Pb3(B3O7)(NO3) (Pnma, no. 62) was studied in RPBE (remark: it relaxed far from the starting structure), where its calculated band gap Eg equals 3.22 eV.
Tl2TeI6 (P21/c, no. 14) was studied in HSE06, corrected for spin-orbit coupling, where its calculated band gap Eg equals 2.07 eV. As measured, it has an optical gap of 1.47 eV (optical).
KNb3O8 (Cmcm, no. 63) (structure relaxed at the r²SCAN level) was studied in G₀W₀@HSE06, where its calculated band gap Eg equals 5.00 eV. As measured, it has an optical gap of 3.7 eV (at an unstated temperature, on a powder).
low-temperature argyrodite Ag8SnSe6 (structure relaxed at the r²SCAN level) was studied in r2SCANh (remark: it relaxed far from the starting structure), where its calculated band gap Eg equals 0.89 eV. In experiments on Ag8SnSe6 (Pmn21), the optical gap is 0.83 eV (β', 295 K, absorption edge).
Within DD-RSH-CAM, iron pyrite (FeS2) (structure relaxed at the r²SCAN level) is found to have a calculated band gap Eg of 2.39 eV.
Within r2SCANh, CaGa2O4 (Pna21, no. 33) is found to have a calculated band gap Eg of 4.69 eV.
BaV6O11 (P63/mmc, no. 194) was studied in HSEsol, where its calculated band gap Eg equals 1.52 eV.
Within vdW-DF-cx, α-K2Hg3Sn2S8 is found to have a calculated band gap Eg of 1.20 eV. Experiment gives it a band gap of 2.39 eV (α, orthorhombic).